Computed values

Calculations on Co5 Ge1 Pb1 [P4/mmm] with HSEsol (remark: doubtful; without LO-TO splitting) yield a highest zone-center phonon frequency of 288 cm⁻¹. With HSE06, we obtain for Al2 Ba2 O5 [P4/mmm] a calculated smallest direct gap of 2.688 eV, a shear modulus (Hill average) of 77.40 GPa, a Young's modulus (Hill average) of 196.5 GPa, an elastic constant C11 of 208.9 GPa, an elastic constant C12 of 159.0 GPa and an elastic constant C13 of 70.30 GPa. With PBEsol, we obtain for CdMg7S6Se2 [P3m1] a formation energy of -1.26 eV per atom. Calculations on chalcopyrite CuAlS2 [I-42d] with HSE06 yield a calculated band gap of 3.19 eV. In experiments on it, the band gap is 3.55 eV (as the free exciton's energy, at 10 or 77 K, by photoluminescence, on a single crystal). Calculations on Co4 Fe1 Mn3 [I4/mmm] with MACE-MPA-0 (machine-learned potential) yield a bulk modulus of 98 GPa. With PBEsol, we obtain for Al2 Cu2 Hg1 S5 [Cm] (Cm-type order, 53% pairs of dissimilar atoms) an energy relative to the Cm order with 68% unlike pairs of 49.52 meV/atom. Calculations on Mo1 Se8 Ta3 [Imm2] (uniaxial [100] strain of +1%, laterally clamped) with r2SCAN+D3(BJ) yield a mean distance to the nearest neighbour of 2.573 Å, a shortest distance from Mo to its first shell of neighbours of 2.553 Å and a longest distance from Mo to its first shell of neighbours of 2.559 Å. Calculations on Ge2 Hf1 Si2 Zr3 [Pm] (at the lattice parameters of HfTi3Si2Ge2) with LAK yield a density of states within about 0.2 eV of the Fermi level of 0.194 states/eV per atom. With MS-B86bl, we obtain for ZrNbS4 [P2/m] (remark: doubtful: it includes the strain energy of another functional's geometry) a formation energy of -1.17 eV per atom. Calculations on Al1 As2 In5 N4 [P3m1] with PET-OMAD-S (machine-learned potential) yield a volume of 18.1 Å³ per atom. Calculations on Ba3 Mg4 Sb6 Zn2 [P31m] (-2.4% uniaxial deformation along [11-20]) with PBEsol yield a mean electron effective mass of 0.29 electron masses. With r²SCAN, we obtain for Hf1 In3 Sc3 Se8 [R-3m] a shear modulus (Hill average) of 25.44 GPa, a Young's modulus (Hill average) of 62.63 GPa, an elastic constant C11 of 85.46 GPa, an elastic constant C12 of 21.26 GPa and an elastic constant C13 of 18.57 GPa. With HSE06, we obtain for Ca2 Ge1 Se4 [Cmmm] a calculated smallest direct gap of 0.443 eV. Calculations on Co1 Ir9 Ru2 [P4/mmm] ((001) biaxial strain, ε = -1.2%) with PET-OMat-S (machine-learned potential) yield a volume of 13.9 Å³ per atom. Calculations on GeSi7 [Cm] (+1.6% biaxial strain in the (010) plane, other dimensions held) with r²SCAN yield a hole mass (harmonic mean over directions) of 0.206 m_e and a mean in-plane stress, positive in tension of 3.550 GPa. With r²SCAN, we obtain for Ag2 Hg1 Pb1 S2 Te2 [C2] (+2% uniaxial deformation along [010]) a volume of 29.8 Å³ per atom. With r²SCAN, we obtain for Br6 Cs1 K1 Mo1 [F-43m] (at the lattice parameters of CsKUBr6) a density of states within about 0.2 eV of the Fermi level of 0.752 states/eV per atom, a spin polarisation near the Fermi level of 100 % and a largest spin moment on one atom of 1.815 μB. Calculations on C3H12AlN [R3m] with LDA (remark: doubtful) yield a mean electron effective mass of 1.90 electron masses. Calculations on CH4N2Te [P21/c] with r2SCAN+D3(BJ) yield a calculated smallest direct gap of 3.641 eV. With SevenNet-0 (machine-learned potential), we obtain for Ruddlesden–Popper Sr4V3O10 (remark: not the ground state) a volume of 12.8 Å³ per atom. Calculations on As4 Cd1 Ga4 Se1 [R3m] (+2% uniaxial deformation along [11-20]) with r²SCAN yield a calculated band gap of 0.59 eV. Calculations on TiIrCoCu [F-43m] with r²SCAN (remark: doubtful) yield a spin polarisation near the Fermi level of -76.01 %. Calculations on SrPdNiBiSb [P4/nmm] with PBEsol+DMFT yield a largest lasting moment of a d shell in the paramagnet of 0.087 μB, a largest instantaneous moment of a d shell of 0.958 μB and a mass enhancement of the quasiparticles of 1.178. With rev-vdW-DF2, we obtain for Hf3 S2 Se10 Ti3 [Cm] a density of states within about 0.4 eV of the Fermi level of 0.277 states/eV per atom.